tetragonal Pt$_4$Mg$_2$Ge in P4/mmm, No. 123 by r2SCAN meta-GGA -> atomic volume 16 Å^3/atom
monoclinic W$_7$OsZr$_{24}$N$_{48}$ in Cm, No. 8 by r2SCAN meta-GGA -> atomic volume 12 Å^3/atom
Ru3IrHTe8 in P-1, no spin by r2SCAN meta-GGA -> atomic volume 21 Å^3/atom
monoclinic MgV$_2$O$_6$ (magnesium metavanadate) in C2/m, No. 12 by PBE0 -> atomic volume 13 Å^3/atom [experimental value: volume = 11.28 Å³/atom (diffraction)]
cubic CsH (caesium hydride) in Pm$\bar{3}$m, No. 221 by r²SCAN+rVV10 -> atomic volume 27 Å^3/atom [experimental value: CsH (Fm-3m): volume = 32.40 Å³/atom (diffraction)]
orthorhombic LiSiB$_6$ in Cmce, No. 64 by r2SCAN meta-GGA -> atomic volume 9 Å^3/atom
Sc3ON2 in Immm by r2SCAN meta-GGA -> atomic volume 11 Å^3/atom
monoclinic HfSc$_2$MgCa$_2$O$_8$ in P2$_1$/c, No. 14 by r2SCAN meta-GGA -> atomic volume 12 Å^3/atom
rhombohedral Ru$_4$Na$_3$O$_{12}$ in R$\bar{3}$, No. 148 by r2SCAN meta-GGA -> atomic volume 12 Å^3/atom
monoclinic Al$_2$Mg$_2$Sr$_3$Li$_2$N$_6$ in Cm, No. 8 by r2SCAN meta-GGA -> atomic volume 13 Å^3/atom
monoclinic PtMg$_2$O$_4$ in Cm, No. 8 by r2SCAN meta-GGA -> atomic volume 11 Å^3/atom
Sc3GeN3 in P21/m by r2SCAN meta-GGA -> atomic volume 13 Å^3/atom
rhombohedral Ta$_2$TiSc$_2$N$_5$ in R$\bar{3}$m, No. 166 by r2SCAN meta-GGA -> atomic volume 11 Å^3/atom
orthorhombic Nb$_4$O$_5$ in Cmmm, No. 65 by r2SCAN meta-GGA -> atomic volume 12 Å^3/atom [experimental value: Nb4O5 (P42/nmc): volume = 11.83 Å³/atom (diffraction)]
monoclinic ordered Cs$_{0.5}$Na$_{0.5}$Si$_3$As$_3$ in P2$_1$/m, No. 11 by r2SCAN meta-GGA -> atomic volume 28 Å^3/atom
tetragonal Ba$_4$P$_2$S in I$\bar{4}$2d, No. 122 by r2SCAN meta-GGA -> atomic volume 33 Å^3/atom
hexagonal WTa$_2$N$_3$ in P$\bar{6}$2m, No. 189 by r2SCAN meta-GGA -> atomic volume 11 Å^3/atom
orthorhombic GaRu$_3$Ge$_2$ in P2$_1$2$_1$2$_1$, No. 19 by r2SCAN meta-GGA -> atomic volume 14 Å^3/atom
monoclinic CuP$_2$O$_6$ (cupric metaphosphate) in C2/c, No. 15 by r²SCAN+U+rVV10 -> atomic volume 11 Å^3/atom
monoclinic ZnP$_2$ (zinc diphosphide) in P2$_1$/c, No. 14 by r2SCAN meta-GGA -> atomic volume 20 Å^3/atom [experimental value: ZnP2 (P41212): volume = 19.99 Å³/atom (diffraction)]
tetragonal ordered Li$_2$Te$_{0.5}$Se$_{0.25}$S$_{0.25}$ in I4/mmm, No. 139 by r2SCAN meta-GGA -> atomic volume 20 Å^3/atom
orthorhombic Bi$_{14}$Rh$_3$ in Fddd, No. 70 by r²SCAN+rVV10 -> atomic volume 28 Å^3/atom
tetragonal ZnCa$_2$N$_2$ in I4/mmm, No. 139 by HSEsol -> atomic volume 16 Å^3/atom [experimental value: volume = 16.26 Å³/atom (diffraction)]
hexagonal NbHf$_3$C$_4$ in P6$_3$/mmc, No. 194 by DFT (PBEsol) -> atomic volume 12 Å^3/atom